Computed values

crystal & symmetry & case & experimental value & method & remark & result \\
\hline
Ga4Sr3O9 & No. 2 & hydrogen interstitial defect & - & r2SCAN with HSE06 band edges & - & (-/+) transition level above the valence band 3.65 eV; (-/+) transition level below the conduction band 0.99 eV \\
In5AgSe8 & No. 111 & indium-on-selenium antisite, 4n position, fractional coordinates 0.28, 0.28, 0.88 & - & r2SCAN+rVV10 with HSE06 band edges & - & (0/+) donor level above the valence band 1.15 eV; (0/+) donor level below the conduction band 0.03 eV \\
Ag2B2SeS3 & No. 5 & fluorine atom occupying a selenium lattice site & - & r2SCAN with HSE06 band edges & - & (0/+) donor level above the valence band 1.46 eV; (0/+) donor level below the conduction band 1.29 eV; (-/0) acceptor level above the valence band 1.67 eV; (-/0) acceptor level below the conduction band 1.08 eV \\
WCaSr2O6 & No. 14 & lithium atom occupying a strontium lattice site, in the growth environment that most promotes this defect & - & r2SCAN with HSE06 band edges & - & E_form at the VBM (q = +1) 1.39 eV; E_form at the VBM (q = 0) 1.95 eV; E_form at the VBM (q = -1) 3.27 eV \\
MgCN2 (magnesium cyanamide) & No. 166 & aluminum atom occupying a magnesium lattice site, in the growth environment that most promotes this defect & - & r2SCAN with HSE06 band edges & - & E_form at the VBM (q = +1) -0.37 eV; E_form at the VBM (q = 0) 3.09 eV; E_form at the VBM (q = -1) 6.92 eV; E_form at the VBM (q = -2) 11.70 eV; E_form at the VBM (q = -3) 16.86 eV \\
Li6NBr3 & Ibca & interstitial Li & - & r2SCAN with HSE06 band edges & - & (0/+) donor level above the valence band 3.40 eV; (0/+) donor level below the conduction band 0.08 eV \\
ordered Hf0.5Zr0.5O2 & No. 7 & strontium atom occupying a hafnium lattice site adjacent to an aluminum atom occupying a hafnium lattice site, alloy with ordered site occupancy & - & PBE0 & the host may rearrange around Al_Hf–Sr_Hf(0) & complex binding energy (Al_Hf^0 + Sr_Hf^0 -> (Al_Hf-Sr_Hf)^0, positive means attraction) 1.22 eV \\
Pr(HPO3)(H2PO2)·2H2O & No. 19 & (001) surface plane, top layer H, then H and H & - & r2SCAN+rVV10 & - & perpendicular relaxation of the outermost hydrogen atoms away from the slab's central plane -0.36 Å \\
Ga7Se10 & No. 155 & arsenic atom occupying a selenium lattice site, Wyckoff site 18f, x = 0.03, y = 0.47, z = 0.39, optimal growth conditions for forming this defect & - & r2SCAN+rVV10 with HSE06 band edges & - & formation energy (E_F = E_g/2) 0.45 eV \\
IrNiF6 & No. 163 & (0001) surface plane, top layer a half layer of Ni, then 3 F, from the bulk band edges & - & r2SCAN & - & CBM depth below vacuum 7.6 eV \\
hexagonal lanthana & No. 164 & platinum atom occupying a lanthanum lattice site, in the growth environment that most promotes this defect & - & r2SCAN with HSE06 band edges & further charges may be stable & E_form at the VBM (q = -3) 10.39 eV \\
hexagonal yttrium oxysulphide & - & sulfur self-interstitial & - & HSE06 & further charges may be stable & (2-/0) transition level above the valence band 2.59 eV; (2-/0) transition level below the conduction band 1.55 eV \\
ordered Ga0.2Al0.8Sb & No. 44 & neutral antimony monovacancy, Wyck. 2b, frac. coords. 0 0.5 0.75, Sb-rich environment & - & r2SCAN+rVV10 & - & ΔE_f 3.6 eV \\
Sn4AlAg3Ba2 & No. 115 & (112) surface plane, top layer AgSn, then Ba2AgAlSn2 & - & r2SCAN & - & surface energy per unit area 0.6 J m-2 \\
Ba7CaIr2O12 & R32 & (10-11) surface, ending in Ba over O and, on the other side, ending in O over 2 Ba & - & r2SCAN & The ionisation energy lies outside the usual range, so it may be wrong & surface energy averaged over both terminations 0.85 J m-2; half the trace of the mean surface stress tensor (tensile positive) 0.7 N/m \\
EuPt2Si2 & P4/nmm & neutral Pt vacancy, site 2a at 0.75 0.25 0, Pt-rich & - & r2SCAN & - & energy of formation with atoms fixed at their unrelaxed positions 2.07 eV; change in net magnetic moment 0.0 μB \\
Sr2YRuO6 & P21/c & Sr and Y on each other's sites, charge: 0 & - & r2SCAN & - & formation energy of a close antisite pair 1.70 eV \\
AgCaBa & No. 14 & (100) surface plane, top layer Ca, then Ag & - & r2SCAN & - & surface energy per unit area 0.5 J m-2 \\
NiMo3B3 & No. 63 & (130) surface plane, top layer 2 B, then Mo2B & - & r2SCAN & - & electron work function 4.8 eV \\
Nb2SrO4 & No. 57 & interchange of one Nb atom and one Sr atom, charge: 0 & - & r2SCAN & - & formation energy of a close antisite pair 8.44 eV \\
Co3AsO8 & No. 12 & (001) surface plane, top layer a half layer of As, then 3 O, from the bulk band edges & - & r2SCAN+U & - & CBM depth below vacuum 5.3 eV \\
rhombohedral boron nitride & - & - & optical gap = 5.95 eV (3-layer polytype, 8 K, micro-photoluminescence) & r2SCAN+rVV10 & - & theoretical electronic band gap 4.6 eV \\
Bi8Se7 & No. 164 & (0001) surface plane, top layer Bi, then Bi, Se, Bi, Se, Bi, Se, Bi, Bi, Se, Bi, Se, Bi, Se, Se, Bi, Se, Bi, Se, Bi, Bi, Se, Bi, Se, Bi, Se, Bi, Bi, Se, Bi, Se, Bi, Se and Se & - & r2SCAN+rVV10 & - & electron work function 4.3 eV \\
ordered Ga1.5Al0.5O3 & No. 2 & (010) surface plane, top layer 2 O, then GaAlO2, from the bulk band edges & - & HSE06 & - & valence band maximum below the vacuum level 7.9 eV \\